Task: estimate the PBEsol result for ordered K₀.₂₅Na₀.₂₅Li₀.₅BeSb₀.₇₅P₀.₂₅ (Cm).
Answer: average distance d_avg from P to the 3 nearest atoms 2.261 Å and average distance d_avg from Sb to the 3 nearest atoms 2.466 Å

Task: estimate the r2SCAN result for V₃ScB₈ (P6/mmm).
Answer: average DOS within approximately ±0.4 eV of the Fermi level 0.293 states/eV per atom

Q: What does PBEsol give for ZnCd₆Se₇ (R3m)?
A: The V/N is 27 Å³/atom.

Task: estimate the PBEsol result for ordered BeGeP₁.₅As₀.₅ (C2) (remark: doubtful).
Answer: static dielectric constant 12

Q: What does BEEF-vdW give for ZrTi5Te4 (Cmmm)?
A: The E_f is -0.5 eV per atom.

Task: estimate the MACE-MPA-0 (machine-learned potential) result for Ti3GaC (Cmcm) (remark: without LO-TO splitting).
Answer: highest-frequency Γ mode without LO–TO splitting 481 cm⁻¹

Task: estimate the HSE06 result for Ga2TeSSe (Cc).
Answer: frequency of the highest optical mode at Γ in the computed cell 353.1 cm⁻¹

Task: estimate the SevenNet-l3i5 (machine-learned potential) result for AuPtCa₂N (P4/mmm).
Answer: minimum optical phonon frequency ω_min at the Γ point (imaginary modes negative) 29.07 cm⁻¹

Q: What does WC give for Ag2In (Cm)?
A: The average DOS within approximately ±0.2 eV of the Fermi level is 0.310 states/eV per atom.

Q: What does optB88-vdW give for Mo₅Lu (P4/mmm)?
A: The average DOS within approximately ±0.2 eV of the Fermi level is 0.788 states/eV per atom.

Experimentally, unstrained H4NBr (cubic, Pm-3m) has a refractive index of 1.7108 (single crystal, at 589.3 nm, 298 K).
Task: estimate the HSE06+BSE result for γ-H4NBr (P4/nmm) (-0.75% uniaxial strain along [100]).
Answer: lowest direct exciton binding energy 0.571 eV, energy of the first bright exciton 5.131 eV and refractive index n at 589 nm with electron-hole interaction 1.864

As measured, unstrained Co (P63/mmc) has a volume of 11.07 Å³/atom (diffraction).
Task: estimate the r2SCAN result for α-cobalt metal (P6₃/mmc) (under uniaxial strain of +2% in the [11̄00] direction).
Answer: V/N 11 Å³/atom

Task: estimate the PBEsol result for Ga₄BSb₅ (R3m).
Answer: Debye temperature from elastic constants 272.6 K

Task: estimate the PET-OMat-S (machine-learned potential) result for ZnAu₂Ni (Fm3̄m).
Answer: V/N 15 Å³/atom

Task: estimate the LDA result for NiIrNbMg (F4̄3m).
Answer: average DOS within approximately ±0.2 eV of the Fermi level 0.803 states/eV per atom and average band velocity magnitude at E_F 3.334 10⁵ m/s

Task: estimate the SevenNet-l3i5 (machine-learned potential) result for CrTi₂H₂ (I4/mmm).
Answer: minimum optical phonon frequency ω_min at the Γ point (imaginary modes negative) 188.5 cm⁻¹

Q: What does r2SCAN give for AlGaScN₃ (P3m1)?
A: The unit-cell parameter a is 3.026 Å, the length of lattice vector c is 7.346 Å, the density is 5.234 g/cm³, the nearest-neighbor distance averaged over all atoms is 2.109 Å, the d_min(Al–first shell) is 2.080 Å and the distance from Al to its farthest first-shell neighbor is 2.082 Å.

Task: estimate the HSE06 result for rhenium triboride (R3̄m).
Answer: V/N 9 Å³/atom

Task: estimate the HSEsol result for BiCoSe (Pmn2₁).
Answer: calculated electronic band gap 0.0 eV

Task: estimate the PBEsol result for SnCdPb₂Te₄ (R3̄m).
Answer: stiffness matrix element C44 24.88 GPa, ν_H 0.318, longitudinal wave velocity of the polycrystalline aggregate 3.110 km s⁻¹, isotropic aggregate V_S 1.606 km s⁻¹ and Debye temperature from elastic constants 170.2 K

Q: What does PET-OMat-S (machine-learned potential) give for ordered In₀.₂₅Al₀.₂₅Ga₀.₅Sb₀.₇₅As₀.₂₅ (Pm)?
A: The V/N is 30 Å³/atom.

Task: estimate the HSE06 result for PtPbBaO₃ (C2/m) (remark: doubtful: this method may have relaxed the cell to another structure than the given one).
Answer: average electron effective mass 0.54 m_e

Measurements on Ca3Al2O6 (Pa-3) at ambient pressure find a density of 3.038 g/cm³.
Task: estimate the r2SCAN result for Ca3Al2O6 (I4/mmm) (at 6 GPa).
Answer: unit-cell parameter a 3.613 Å, length of lattice vector c 18.62 Å, density 3.691 g/cm³, nearest-neighbor distance averaged over all atoms 1.937 Å and mean bond length between the Al site and its 5 nearest neighbours 1.828 Å

Task: estimate the optB88-vdW result for ordered Hf₀.₅Zr₀.₅SnS₄ (Cm).
Answer: harmonic average of the effective mass of holes over crystal directions 0.916 m_e

Q: What does TASK give for Al4NPSb2 (Pm) (on the lattice of Al4NPAs2)?
A: The average DOS within approximately ±0.2 eV of the Fermi level is 0.050 states/eV per atom.

In the lab, MgS (Fm-3m) shows a volume of 17.61 Å³/atom (diffraction).
Task: estimate the PBEsol result for zincblende magnesium monosulfide.
Answer: V/N 23 Å³/atom

Q: What does PBEsol give for Pd2Al (C2/m)?
A: The E_f is -0.7 eV per atom.

Q: What does HSE06 give for AuScSi (F4̄3m)?
A: The calculated electronic band gap is 0.6 eV.

Q: What does r2SCAN give for GaKSiS₄ (I4̄) (remark: doubtful)?
A: The average electron effective mass is 1.65 m_e.

Q: What does r2SCAN give for CdPt₅ (C2/m) (constrained to the Pt₅Zn lattice)?
A: The nearest-neighbor distance averaged over all atoms is 2.727 Å and the mean bond length between the Cd site and its 12 nearest neighbours is 2.775 Å.

Task: estimate the PET-OMAD-S (machine-learned potential) result for IrGe (R3̄m).
Answer: shear modulus (VRH average) 23.35 GPa, Hill-averaged Young's modulus 67.15 GPa, stiffness matrix element C11 237.2 GPa, stiffness matrix element C12 195.4 GPa, stiffness matrix element C13 138.9 GPa and stiffness matrix element C33 223.3 GPa

Q: What does SevenNet-l3i5 (machine-learned potential) give for AlAuSe₂ (I4̄2d)?
A: The E_f is -0.4 eV per atom.